DFT results

Within r2SCAN meta-GGA, Ta4BC in No. 97 is found to have a volume per atom of 13 Å³ per atom.

CdMgTe2 in P-4m2 was studied in RPBE, where its volume per atom equals 37 Å³ per atom.

Rb2ClF in No. 123 was studied in PBE+D3, where its volume per atom equals 31 Å³ per atom.

rock-salt AgCl in Fm-3m was studied in GFN1-xTB (tight binding), where its volume per atom equals 22 Å³ per atom. In experiments on it, the volume is 21.33 Å³/atom (diffraction).

Pt10Tl2AsP in No. 47 was studied in GGA-PBEsol, where its volume per atom equals 16 Å³ per atom.

Zn2GeSnN4 in No. 7 was studied in GGA-PBE, where its volume per atom equals 13 Å³ per atom.

Within EAM (force field), Fe2CoPt in No. 71 is found to have a volume per atom of 12 Å³ per atom.

Within GFN1-xTB (tight binding), Ga5AlN6 in No. 157 is found to have a volume per atom of 13 Å³ per atom.

BaTiNi2Sb2 in No. 160 was studied in GGA-PBEsol, where its volume per atom equals 22 Å³ per atom.

Al2GaNP2 in No. 156 was studied in GGA-PBEsol, where its volume per atom equals 17 Å³ per atom.

Within PET-MAD-S 1.6+D3(BJ) (machine-learned potential), GaSc2InN4 in No. 1 (remark: doubtful: it relaxed to a cell whose proportions differ from the given one's by over 8%) is found to have a volume per atom of 13 Å³ per atom.

Cd2ZnSe2Te in No. 1 was studied in r2SCAN meta-GGA, where its volume per atom equals 29 Å³ per atom.

Within MACE-MPA-0 (machine-learned potential), rock-salt SnSb in Fm-3m is found to have a volume per atom of 29 Å³ per atom. In experiments on it, the volume is 28.79 Å³/atom (diffraction).

Within GGA-PBEsol, β-cristobalite silicon(IV) oxide in No. 122 is found to have a volume per atom of 15 Å³ per atom. In experiments on SiO2 (P3221), the volume is 12.56 Å³/atom (diffraction).

HfPtSe4 in No. 10 was studied in PBE+D3(BJ), where its volume per atom equals 22 Å³ per atom.

NbWS2Se2 in Cm was studied in PBE+D3(BJ), where its volume per atom equals 19 Å³ per atom.

Within PET-OMat-S (machine-learned potential), NaSc3HgSb4 in No. 215 is found to have a volume per atom of 34 Å³ per atom.

Si6Sn5Ge in No. 157 was studied in GGA-PBEsol, where its volume per atom equals 26 Å³ per atom.

Bi2Sb2SeTe5 in No. 1 was studied in DFT-LDA, where its volume per atom equals 31 Å³ per atom.

SiGe2N4 in P21/m was studied in SevenNet-0 (machine-learned potential), where its volume per atom equals 12 Å³ per atom.

Within GGA-PBEsol, AgAuHg2Te2I2 in No. 26 is found to have a volume per atom of 33 Å³ per atom.

Within PBE+D3(BJ), BiSb3STe3Se2 in No. 8 is found to have a volume per atom of 29 Å³ per atom.

Within rev-vdW-DF2, rock salt strontium monoselenide in No. 225 is found to have a volume per atom of 31 Å³ per atom. In the lab, SrSe (Fm-3m) shows a volume of 30.23 Å³/atom (diffraction).

Cs2PdBiAs in No. 38 was studied in GGA-PBE, where its volume per atom equals 40 Å³ per atom.